Computed values

When a neutral Mg-on-Rh antisite in MgZrRhAl (F-43m, cubic) (supercell of 32 atoms) is calculated with PBEsol+D3(BJ)-ATM, the computed largest energy gap near the Fermi level is 0.300 eV and the computed highest occupied to lowest unoccupied eigenvalue gap is 0.000 eV.

When Se substituting for Ag in AgNCO (P21/m) (1 in 8) is calculated with vdW-DF-cx, the computed largest energy gap near the Fermi level is 2.347 eV and the computed highest occupied to lowest unoccupied eigenvalue gap is 0.000 eV.

When a neutral S-on-Mg antisite in BaMg₂S₃ (Immm, orthorhombic) (supercell of 30 atoms) is calculated with B3LYP, the computed largest energy gap near the Fermi level is 3.226 eV and the computed highest occupied to lowest unoccupied eigenvalue gap is 3.226 eV.

We ran DD-r2SCANH on Rb₂LiVS₄ (Fddd, orthorhombic) and found that its computed largest energy gap near the Fermi level is 3.641 eV and its computed highest occupied to lowest unoccupied eigenvalue gap is 3.641 eV.

We ran hybrid DFT (HSE06) on Fr2ZnSe2 (Ibam) and found that its computed largest energy gap near the Fermi level is 2.615 eV and its computed highest occupied to lowest unoccupied eigenvalue gap is 2.615 eV.

When BaMg2As2O8 (R-3) is calculated with DFT (r2SCAN), the computed largest energy gap near the Fermi level is 4.580 eV and the computed highest occupied to lowest unoccupied eigenvalue gap is 4.580 eV.

Experimentally, Ca3SiO (Imma) has a band gap of 0.87 eV (powder, diffuse reflectance). When Ca₃SiO (Imma, orthorhombic) is calculated with hybrid DFT (HSE06), the computed largest energy gap near the Fermi level is 0.597 eV and the computed highest occupied to lowest unoccupied eigenvalue gap is 0.597 eV.

When a neutral Cu interstitial in HgNO3I (Pnma) (48-atom cell) is calculated with RS-DDH (remark: doubtful), the computed largest energy gap near the Fermi level is 1.950 eV.